r²SCAN gives tetragonal Cu5FBr4 (No. 139) (remark: doubtful) a c-axis lattice parameter of 4.959 Å, a shortest center-to-vertex distance in the Br coordination polyhedron of 2.493 Å and a distance from bromine to the furthest atom in its first coordination sphere of 2.782 Å. r²SCAN gives rhombohedral Ta5W2C7 (No. 166) (+1% [1-100] uniaxial strain) a c-axis lattice parameter of 53.58 Å, a theoretical density of 14.70 g/cm³, an average distance from each atom to its closest neighbor of 2.205 Å, a shortest center-to-vertex distance in the C coordination polyhedron of 2.162 Å, a distance from carbon to the furthest atom in its first coordination sphere of 2.254 Å and a ⟨ε⊥⟩ of -0.275 %. r²SCAN predicts that tetragonal ordered Ge0.5Si2.5N4 (No. 82) ((100) in-plane biaxial strain of +1.5%) has a c-axis lattice parameter of 6.630 Å, a theoretical density of 3.869 g/cm³, an average distance from each atom to its closest neighbor of 1.752 Å, a shortest center-to-vertex distance in the N coordination polyhedron of 1.734 Å, a distance from nitrogen to the furthest atom in its first coordination sphere of 1.842 Å and an ε⊥ (normal to the (100) plane) of -1.508 %. PBE+D3(BJ) gives I-AuBr (I41/amd) (remark: doubtful) a c-axis lattice parameter of 9.138 Å, an average distance from each atom to its closest neighbor of 2.453 Å and a shortest interatomic distance involving Au of 2.453 Å. When it is measured, a = 6.94, c = 9.252 Å (diffraction). GGA-PBEsol predicts that tetragonal NaCuLu2O4 (No. 119) (remark: doubtful) has a c-axis lattice parameter of 10.30 Å. GGA-PBE predicts that tetragonal K2PdCl4 (No. 123) (remark: doubtful) has a c-axis lattice parameter of 4.215 Å. As measured, K2PdCl4 (P4/mmm) has c = 4.1 Å (tetragonal). GGA-PBEsol gives MgZn2O3 (P3m1) (-1.5% biaxial strain in the (10-10) plane) a c-axis lattice parameter of 15.29 Å, a theoretical density of 4.803 g/cm³, an average distance from each atom to its closest neighbor of 1.964 Å, a shortest center-to-vertex distance in the O coordination polyhedron of 1.952 Å, a distance from oxygen to the furthest atom in its first coordination sphere of 1.984 Å and an ε⊥ (normal to the (10-10) plane) of 1.663 %. rev-vdW-DF2 gives hexagonal WMoS2Te2 (No. 187) ((10-10) in-plane biaxial strain of +1.6%) a c-axis lattice parameter of 13.46 Å, a theoretical density of 7.519 g/cm³, an average distance from each atom to its closest neighbor of 2.581 Å, a shortest center-to-vertex distance in the Mo coordination polyhedron of 2.451 Å, a distance from molybdenum to the furthest atom in its first coordination sphere of 2.468 Å and an ε⊥ (normal to the (10-10) plane) of -0.540 %. GGA-PBEsol gives ferroelectric LiNbO3 ((10-10) in-plane biaxial strain of -1%) a c-axis lattice parameter of 13.68 Å, a theoretical density of 4.736 g/cm³, an average distance from each atom to its closest neighbor of 1.909 Å, a shortest center-to-vertex distance in the Li coordination polyhedron of 2.021 Å, a distance from lithium to the furthest atom in its first coordination sphere of 2.246 Å and an ε⊥ (normal to the (10-10) plane) of 0.686 %. When unstrained LiNbO3 (R3c) is measured, c = 13.863 Å. When unstrained LiNbO3 (ilmenite, R3c) is measured, the density is 4.628 g/cm³ (single crystal). DFT-LDA gives trigonal HfZr2S6 (No. 164) ((10-10) in-plane biaxial strain of -1.2%) a c-axis lattice parameter of 8.468 Å, a theoretical density of 5.815 g/cm³, an average distance from each atom to its closest neighbor of 2.505 Å, a shortest center-to-vertex distance in the Hf coordination polyhedron of 2.488 Å, a distance from hafnium to the furthest atom in its first coordination sphere of 2.725 Å and an ε⊥ (normal to the (10-10) plane) of 0.744 %. GGA-PBEsol predicts that LiAg3H4F8 (R-3m) (at 6 GPa) (remark: doubtful) has a c-axis lattice parameter of 13.81 Å. r²SCAN predicts that rhombohedral In6WO12 (No. 148) (+1% [1-100] uniaxial strain) has a c-axis lattice parameter of 8.950 Å, a theoretical density of 7.481 g/cm³, an average distance from each atom to its closest neighbor of 2.027 Å, a shortest center-to-vertex distance in the O coordination polyhedron of 1.928 Å, a distance from oxygen to the furthest atom in its first coordination sphere of 2.256 Å and a ⟨ε⊥⟩ of -0.330 %. Experiment gives unstrained In6WO12 (rhombohedral, R-3) a = 9.48, c = 8.941 Å (powder, X-ray diffraction). GGA-PBEsol predicts that tetragonal Ba2ZrTiO6 (No. 123) ((100) in-plane biaxial strain of +1%) has a c-axis lattice parameter of 4.147 Å, a theoretical density of 6.138 g/cm³, an average distance from each atom to its closest neighbor of 2.181 Å, a shortest center-to-vertex distance in the Ba coordination polyhedron of 2.860 Å, a distance from barium to the furthest atom in its first coordination sphere of 2.911 Å and an ε⊥ (normal to the (100) plane) of -0.629 %. GGA-PBE gives trigonal Au2CuIn3 (No. 164) (remark: doubtful) a c-axis lattice parameter of 16.46 Å. GGA-PBEsol gives rhombohedral ordered InP0.5As0.5 (No. 160) (+1% [11-20] uniaxial strain) a c-axis lattice parameter of 41.40 Å, a theoretical density of 5.176 g/cm³, an average distance from each atom to its closest neighbor of 2.577 Å, a shortest center-to-vertex distance in the In coordination polyhedron of 2.549 Å, a distance from indium to the furthest atom in its first coordination sphere of 2.635 Å and a ⟨ε⊥⟩ of -0.287 %. GGA-PBEsol predicts that tetragonal scheelite BiVO4 (+1.5% [110] uniaxial strain) has a c-axis lattice parameter of 11.50 Å, a theoretical density of 7.085 g/cm³, an average distance from each atom to its closest neighbor of 1.844 Å, a shortest center-to-vertex distance in the Bi coordination polyhedron of 2.417 Å, a distance from bismuth to the furthest atom in its first coordination sphere of 2.457 Å and a ⟨ε⊥⟩ of -0.513 %. In experiments on unstrained BiVO4 (pucherite, Pbcn), the density is 6.69 g/cm³. In experiments on unstrained BiVO4 (tetragonal scheelite type, I41/a), a = 5.147, c = 11.722 Å. PBE+D3(BJ) gives trigonal Nb3VSe4Te4 (No. 156) ((10-10) in-plane biaxial strain of +2%) a c-axis lattice parameter of 25.77 Å, a theoretical density of 6.986 g/cm³, an average distance from each atom to its closest neighbor of 2.657 Å, a shortest center-to-vertex distance in the Nb coordination polyhedron of 2.594 Å, a distance from niobium to the furthest atom in its first coordination sphere of 2.785 Å and an ε⊥ (normal to the (10-10) plane) of -1.194 %. r²SCAN predicts that wurtzite InSb (No. 186) (+0.75% [1-100] uniaxial strain) has a c-axis lattice parameter of 7.605 Å, a theoretical density of 5.552 g/cm³, an average distance from each atom to its closest neighbor of 2.840 Å, a shortest center-to-vertex distance in the In coordination polyhedron of 2.840 Å, a distance from indium to the furthest atom in its first coordination sphere of 2.848 Å and a ⟨ε⊥⟩ of -0.174 %. Measurements on InSb (P63mc) find a = 4.571, c = 7.522 Å (nanostructure, X-ray diffraction). Measurements on unstrained InSb (cubic -43m, F-43m) find a density of 5.77 g/cm³. GGA-PBEsol predicts that tetragonal Ba2TiSnO6 (No. 123) ((100) in-plane biaxial strain of -0.8%) has a c-axis lattice parameter of 8.033 Å, a theoretical density of 6.730 g/cm³, an average distance from each atom to its closest neighbor of 2.155 Å, a shortest center-to-vertex distance in the Sn coordination polyhedron of 2.017 Å, a distance from tin to the furthest atom in its first coordination sphere of 2.083 Å and an ε⊥ (normal to the (100) plane) of 0.546 %. GGA-PBE gives FePdAs (P-62m) (remark: doubtful) a c-axis lattice parameter of 3.704 Å. r²SCAN gives tetragonal ordered GaP0.2Sb0.8 (No. 123) (pressurized to 6 GPa) (remark: doubtful) a c-axis lattice parameter of 16.23 Å and a shortest center-to-vertex distance in the Sb coordination polyhedron of 2.990 Å. GGA-PBEsol gives tetragonal Sr2CdFeO4 (No. 139) ((100) in-plane biaxial strain of -0.8%) a c-axis lattice parameter of 6.643 Å, a theoretical density of 6.066 g/cm³, an average distance from each atom to its closest neighbor of 2.106 Å, a shortest center-to-vertex distance in the Cd coordination polyhedron of 2.228 Å, a distance from cadmium to the furthest atom in its first coordination sphere of 2.228 Å and an ε⊥ (normal to the (100) plane) of 0.386 %. r²SCAN predicts that Sr2TiRuO6 (P4/mmm) (+1.2% biaxial strain in the (100) plane) has a c-axis lattice parameter of 7.962 Å, a theoretical density of 5.665 g/cm³, an average distance from each atom to its closest neighbor of 2.123 Å, a shortest center-to-vertex distance in the Ru coordination polyhedron of 1.949 Å, a distance from ruthenium to the furthest atom in its first coordination sphere of 2.017 Å and an ε⊥ (normal to the (100) plane) of -0.631 %. GGA-PBEsol predicts that trigonal Cd2ZnSeTe2 (No. 156) ((10-10) in-plane biaxial strain of -1.6%) has a c-axis lattice parameter of 21.29 Å, a theoretical density of 5.838 g/cm³, an average distance from each atom to its closest neighbor of 2.629 Å, a shortest center-to-vertex distance in the Cd coordination polyhedron of 2.613 Å, a distance from cadmium to the furthest atom in its first coordination sphere of 2.788 Å and an ε⊥ (normal to the (10-10) plane) of 1.654 %. GGA-PBEsol gives KScO2 (R-3m) (-1.5% uniaxial strain along [1-100]) a c-axis lattice parameter of 18.25 Å, a theoretical density of 3.600 g/cm³, an average distance from each atom to its closest neighbor of 2.264 Å, a shortest center-to-vertex distance in the O coordination polyhedron of 2.126 Å, a distance from oxygen to the furthest atom in its first coordination sphere of 2.146 Å and a ⟨ε⊥⟩ of 0.319 %. Measurements on unstrained KScO2 (α-NaFeO2 type, R-3m) find a = 3.22, c = 18.3 Å (powder) and a density of 3.46 g/cm³ (powder). GGA-PBEsol predicts that CdCoO2 (R-3m) (-1.2% biaxial strain in the (11-20) plane) has a c-axis lattice parameter of 15.91 Å, a theoretical density of 7.757 g/cm³, an average distance from each atom to its closest neighbor of 2.139 Å, a shortest center-to-vertex distance in the O coordination polyhedron of 2.080 Å, a distance from oxygen to the furthest atom in its first coordination sphere of 2.334 Å and an ε⊥ (normal to the (11-20) plane) of 2.112 %. GGA-PBEsol gives tetragonal ordered Sc0.6Ga0.4N (No. 139) ((100) in-plane biaxial strain of +3%) a c-axis lattice parameter of 22.12 Å, a theoretical density of 5.173 g/cm³, an average distance from each atom to its closest neighbor of 2.139 Å, a shortest center-to-vertex distance in the Ga coordination polyhedron of 2.033 Å, a distance from gallium to the furthest atom in its first coordination sphere of 2.237 Å and an ε⊥ (normal to the (100) plane) of -1.394 %. PBE+D3(BJ) predicts that tetragonal CuSnO2 (No. 99) (remark: doubtful) has a c-axis lattice parameter of 4.218 Å. GGA-PBEsol gives tetragonal AuInSn2 (No. 99) ((001) in-plane biaxial strain of +1.5%) a c-axis lattice parameter of 7.899 Å, a theoretical density of 9.798 g/cm³, an average distance from each atom to its closest neighbor of 3.035 Å, a shortest center-to-vertex distance in the Au coordination polyhedron of 2.959 Å, a distance from gold to the furthest atom in its first coordination sphere of 3.438 Å and an ε⊥ (normal to the (001) plane) of -2.958 %. GGA-PBE gives monoclinic AlInGa2Sb4 (No. 6) ((001) in-plane biaxial strain of -0.8%) (remark: doubtful: the k-mesh, or the interpolation on it, may be too coarse) a c-axis lattice parameter of 9.010 Å, a theoretical density of 5.099 g/cm³, an average distance from each atom to its closest neighbor of 2.705 Å, a shortest center-to-vertex distance in the In coordination polyhedron of 2.822 Å, a distance from indium to the furthest atom in its first coordination sphere of 2.847 Å and an ε⊥ (normal to the (001) plane) of 0.484 %. r²SCAN+D3(BJ) predicts that rhombohedral PCl3 (No. 148) (pressurized to 1 GPa) (remark: doubtful) has a c-axis lattice parameter of 20.43 Å. GGA-PBEsol gives hexagonal CaIn2 (No. 194) ((10-10) in-plane biaxial strain of +0.5%) a c-axis lattice parameter of 7.676 Å, a theoretical density of 5.660 g/cm³, an average distance from each atom to its closest neighbor of 3.007 Å, a shortest center-to-vertex distance in the Ca coordination polyhedron of 3.212 Å, a distance from calcium to the furthest atom in its first coordination sphere of 3.838 Å and an ε⊥ (normal to the (10-10) plane) of -0.301 %. As measured, unstrained CaIn2 (CaIn2 type, P63/mmc) has a = 4.9, c = 7.75 Å.